* trigonal ordered HgS0.625Se0.375 [P3m1, No. 156]: Stillinger-Weber (force field) shear modulus (VRH average) 21.98 GPa, modulus of elasticity (Hill average) 58.92 GPa, elastic stiffness constant C11 92.84 GPa, elastic stiffness constant C12 48.58 GPa, elastic stiffness constant C13 43.72 GPa, elastic stiffness constant C33 96.81 GPa
* WTeSe, sheet: HSE03 computed Eg (direct) 1.779 eV
* HfTi4V2N7 [R3m], -2.25% biaxial strain in the (0001) plane, other dimensions held: PET-OMat-S (machine-learned potential) elastic strain energy 19.68 meV per atom, mean in-plane stress σ∥ (positive = tensile) -15.20 GPa
* cubic intermetallic NiCu2 [Fm-3m, No. 225]: PBEsol ΔHf 0.50 eV/atom
* monoclinic ordered In0.5Ga0.5Sb [Cm, No. 8], Cm-ordered, unlike-pair fraction 54%: PBEsol ΔHf -0.08 eV/atom
* orthorhombic magnesium cobalt oxide MgCoO2 [Pmn2_1, No. 31]: PBE+U (remark: not the ground state; doubtful) directional harmonic mean hole mass ⟨1/mh*⟩⁻¹ 1.151 m₀
* rhombohedral calcium lead fluoride CaPbF4 [R-3m, No. 166], (0001) plane strained biaxially by -1%: PBEsol a 3.971 Å, c-axis lattice parameter 19.85 Å, volumetric mass density 5.943 g/cm3, avg. NN distance rNN 2.385 Å, shortest Ca–neighbor distance in the first coordination shell 2.335 Å, d_max from Ca to its first coordination shell 2.406 Å
* monoclinic ordered Ge0.25Si0.75O2 [C2, No. 5]: LAK electron effective mass 0.54 m₀
* monoclinic magnesium zinc oxide MgZn2O3 [Cm, No. 8], Cm-ordered, unlike-pair fraction 44%: rigid-ion Morse (force field) cell volume per atom 11.8 Å3/atom
* trigonal IrTe2: MS2 (remark: doubtful: it includes the strain energy of another functional's geometry) ΔHf -0.30 eV/atom
* Ge3S2Se [P-3m1]: PET-MAD-S 1.6 (machine-learned potential) ΔHf -0.16 eV/atom
* hexagonal intermetallic EuAgBi [P6_3/mmc, No. 194], (0001) plane strained biaxially by +3%: PBEsol (remark: doubtful) density of states N(E) averaged over approximately EF ± 0.2 eV 0.852 states/eV per atom, degree of spin polarisation around EF 83.20 %
* ScInN2 [R-3m], +2% biaxial strain in the (0001) plane: PBEsol out-of-plane strain normal to (0001) -1.133 %
* beta-PbO2, uniaxial [001] strain of -3%, laterally clamped: PBE (remark: without LO-TO splitting) highest phonon wavenumber at q = 0 (without LO–TO splitting) 614 1/cm; vs measured: unstrained PbO2 (P42/mnm): highest zone-centre phonon = 653 cm⁻¹ (Raman)
* alpha-Ti [P6_3/mmc, No. 194], uniaxial strain ε = +0.5% along [1-100]: MEAM (force field) (remark: without LO-TO splitting) highest phonon wavenumber at q = 0 (without LO–TO splitting) 257 1/cm
* trigonal gallium aluminum arsenide Ga2AlAs3 [P3m1, No. 156]: r2SCAN electron effective mass 0.11 m₀
* tetragonal ScH2F [P4/mmm, No. 123]: PBE computed Eg (direct) 2.202 eV
* tetragonal calcium lead titanium oxide CaPbTi2O6 [I-42m, No. 121]: SCAN (remark: doubtful) electron effective mass 0.89 m₀
* rhombohedral mercury scandium fluoride HgScF4 [R-3m, No. 166]: SevenNet-0 (machine-learned potential) shear modulus (VRH average) 11.39 GPa, modulus of elasticity (Hill average) 32.46 GPa, elastic stiffness constant C11 91.91 GPa, elastic stiffness constant C12 78.16 GPa, elastic stiffness constant C13 53.93 GPa, elastic stiffness constant C33 97.54 GPa
* lead tin oxide PbSnO2, ultrathin sheet, -0.75% uniaxial strain along the shortest lattice vector: HSE06 (remark: doubtful: the step to a band edge, which was taken from another method's bands, may not hold here) computed E_gap 3.32 eV
* monoclinic ordered Mg0.375Zn0.625O [Pm, No. 6], (001) plane strained biaxially by +2%: WC cell volume per atom 12.4 Å3/atom
* tetragonal ordered Sn0.1Si0.4Ge0.5 [I-4m2, No. 119], uniaxial strain ε = +0.5% along [110]: PBEsol mean strain normal to the load axis -0.140 %
* zinc tin chloride ZnSnCl6, ultrathin sheet, using the ZnGeCl6 cell parameters: r2SCAN (remark: doubtful) directional harmonic mean hole mass ⟨1/mh*⟩⁻¹ 2.014 m₀
* Ca2SbTaO6 [I4/m], at 6 GPa: PBE volumetric strain -4.209 %
* orthorhombic In2AlAsSb2 [Imm2, No. 44], at a pressure of 1.5 GPa: PBE+D4 computed Eg (direct) 0.147 eV
* NiBi2SiO6 [R3]: PBE+U (remark: doubtful) directional harmonic mean hole mass ⟨1/mh*⟩⁻¹ 1.384 m₀
* GeSe, sheet: LDA lowest zone-center optical phonon frequency (negative if imaginary) 67.46 1/cm
* monoclinic tungsten molybdenum sulfide WMo2S6 [Cm, No. 8], (001) plane strained biaxially by +3%: PET-MAD-S 1.6+D3(BJ) (machine-learned potential) elastic strain energy 28.49 meV per atom, mean in-plane stress σ∥ (positive = tensile) 7.897 GPa
* triclinic In4NPAs2 [P1, No. 1], P1-ordered, unlike-pair fraction 58%: PET-OMat-S (machine-learned potential) shear modulus (VRH average) 28.45 GPa, modulus of elasticity (Hill average) 73.59 GPa, largest normal-mode wavenumber at the simulation cell's Brillouin-zone center 462.8 1/cm, total energy with respect to the Cm configuration with 46% unlike-atom pairs -8.532 meV per atom, Poisson's ratio (Voigt–Reuss–Hill average) 0.293, estimated Vickers hardness (empirical correlation) 4.296 GPa
* B82 Ni2In, at a pressure of 3 GPa: vdW-DF-cx computed E_gap 0.00 eV
* cubic intermetallic Ta2MoGa [Fm-3m, No. 225], using the Ta2MoHg cell parameters: PBEsol lowest zone-center optical phonon frequency (negative if imaginary) 62.24 1/cm
* monoclinic Nb3AsP2 [Cm, No. 8], (001) plane strained biaxially by +1.5%: PET-OMAD-S (machine-learned potential) elastic strain energy 5.659 meV per atom, mean in-plane stress σ∥ (positive = tensile) 3.760 GPa